Computed values

Within DFT-r2SCAN, the cesium copper aluminum fluoride Cs₂CuAl₃F₁₂ (R-3m) is found to have an Eg (r2SCAN, no SOC) of 1.83 eV.

the calcium lead magnesium bromide Ca₂PbMgBr₈ (P2/m) was studied in DFT-r2SCAN, where its Eg (r2SCAN, no SOC) equals 3.80 eV.

Within DFT-r2SCAN, C₁₆H₁₅FN₄O (P-1) is found to have an Eg (r2SCAN, no SOC) of 2.77 eV.

Within DFT-r2SCAN, K₂SiH₅F (I4mm) is found to have an Eg (r2SCAN, no SOC) of 3.32 eV.

Within DFT-r2SCAN, C₁₈H₃₂N₈O₂ (P-1) is found to have an Eg (r2SCAN, no SOC) of 2.70 eV.

Within DFT-r2SCAN, Mg2ZnP2 (P3m1) is found to have an Eg (r2SCAN, no SOC) of 1.37 eV.

Within DFT-r2SCAN, KNa₂BS₃ (Pmmn) is found to have an Eg (r2SCAN, no SOC) of 2.88 eV.

Ti₃O₅(SO₃) (P1) was studied in DFT-r2SCAN, where its Eg (r2SCAN, no SOC) equals 2.45 eV.

Within DFT-r2SCAN, calcium orthogermanate (Ca₂GeO₄) (Fddd) is found to have an Eg (r2SCAN, no SOC) of 4.32 eV.

alpha-beryllium chloride (Ibam) was studied in DFT-r2SCAN, where its Eg (r2SCAN, no SOC) equals 7.03 eV.

HgC₂NH₂I₂ (P-1) was studied in DFT-r2SCAN, where its Eg (r2SCAN, no SOC) equals 2.58 eV.

Within DFT-r2SCAN, NbO2Br (Pnma) is found to have an Eg (r2SCAN, no SOC) of 1.98 eV.

Within DFT-r2SCAN, the potassium copper zirconium sulfide KCuZrS₃ (Cmcm) is found to have an Eg (r2SCAN, no SOC) of 0.85 eV. As measured, it has a band gap of 1.4 eV (powder, diffuse reflectance).

Within DFT-r2SCAN, Nb₃TeICl₆ (P3m1) is found to have an Eg (r2SCAN, no SOC) of 0.90 eV.

Within DFT-r2SCAN, Ag₂SnGeS₄ (Ama2) is found to have an Eg (r2SCAN, no SOC) of 1.86 eV.

the rubidium strontium magnesium bromide Rb₂SrMgBr₆ (P2₁/c) was studied in DFT-r2SCAN, where its Eg (r2SCAN, no SOC) equals 5.10 eV.